Simulation summary

- cubic lanthanum oxide in Ia-3: BEEF-vdW enthalpy of formation -3.48 eV/atom [lab value: La2O3 (hexagonal, P-3m1): formation enthalpy -428.7 kcal/mol (298.15 K)]
- magnesium antimonide (Mg₃Sb₂) in P-3m1: PBEsol enthalpy of formation -0.38 eV/atom [lab value: formation enthalpy -300.1 kJ/mol]
- trigonal magnesium bismuthide: HSE06 enthalpy of formation -0.32 eV/atom [lab value: formation enthalpy -126.8 kJ/mol]
- beta-sodium disulfide in P6₃/mmc: MACE-MPA-0 (a learned potential that was trained on PBE), at its own relaxed structure and not DFT's enthalpy of formation -0.83 eV/atom [lab value: formation enthalpy -398 kJ/mol (powder, 298.15 K, experimental value quoted from the National Bureau of Standards tables)]
- CrB-type nickel monoboride: PBEsol enthalpy of formation -0.30 eV/atom [lab value: formation enthalpy -46 kJ/mol (quoted from thermochemical reference data)]
- K3 Na1 Se8 Sn3 in P4/nbm: PBE+D3 enthalpy of formation -0.78 eV/atom
- chalcopyrite copper gallium telluride: HSE06 enthalpy of formation -0.43 eV/atom [lab value: formation enthalpy -168.2 kJ/mol]
- zircon-type LuPO4 in I41/amd: BEEF-vdW enthalpy of formation -2.98 eV/atom [lab value: formation enthalpy -1956 kJ/mol (powder, 298.15 K, oxide-melt solution calorimetry)]
- O5 S2 Sm2 Ti2 in I4/mmm: BLYP enthalpy of formation -2.99 eV/atom
- β-strontium cyanamide: HSEsol enthalpy of formation -0.91 eV/atom [lab value: SrCN2 (phase not stated): formation enthalpy -72.5 kcal/mol (298 K)]
- hexagonal iron germanide in P6/mmm: HSEsol enthalpy of formation -0.01 eV/atom
- columbite magnesium niobate: PBE0 enthalpy of formation -2.85 eV/atom [lab value: formation enthalpy -2576 kJ/mol (powder, DSC heat of reaction of MgO with Nb2O5)]